Calculated properties

When tetragonal IrMgSc<sub>2</sub> (space group P4/mmm) (-0.5% biaxial strain in the (110) plane) is calculated with OFR2, the volume is 20.0 Å³ per atom. We ran GGA-PBEsol on tetragonal FeMn<sub>3</sub>Ti<sub>4</sub> (space group I4/mmm) (+0.8% uniaxial strain along [001]) and found that its volume is 12.6 Å³ per atom. When tetragonal ordered TiPdCuGa<sub>0.5</sub>Al<sub>0.25</sub>In<sub>0.25</sub> (space group I-42m) is calculated with r²SCAN, the volume is 14.6 Å³ per atom. We ran r²SCAN on rhombohedral CoNi<sub>2</sub>Si<sub>4</sub> (space group R-3m) and found that its volume is 12.7 Å³ per atom. When monoclinic ordered Ta<sub>0.8</sub>Nb<sub>0.2</sub>Se<sub>2</sub> (space group Cm) is calculated with rVV10, the volume is 22.9 Å³ per atom. We ran SevenNet-0 (machine-learned potential) on GdY3Ti4O12 (space group Pm) (remark: not the ground state) and found that its volume is 11.8 Å³ per atom. When IrIn6O12 (space group R-3) (-0.5% uniaxial strain along [0001]) is calculated with r²SCAN, the volume is 12.3 Å³ per atom. We ran SevenNet-0 (machine-learned potential) on triclinic AgF<sub>6</sub>Ti (space group P-1) (remark: doubtful: it relaxed to a cell whose proportions differ from the given one's by over 8%) and found that its volume is 15.9 Å³ per atom. When it is measured, the volume is 14.10 Å³/atom (diffraction). We ran r²SCAN on orthorhombic CaHLi<sub>2</sub>P (space group Cmcm) and found that its volume is 14.9 Å³ per atom. When orthorhombic ordered Hg<sub>0.5</sub>Mg<sub>0.5</sub>Se<sub>0.5</sub>Te<sub>0.5</sub> (space group Pmn2<sub>1</sub>) is calculated with GGA-PBEsol, the volume is 30.3 Å³ per atom. When trigonal NScSnTi (space group P-3m1) is calculated with GGA-PBEsol, the volume is 15.3 Å³ per atom. We ran r2SCAN+rVV10 on V2Se3Te (space group R3m) and found that its volume is 21.7 Å³ per atom.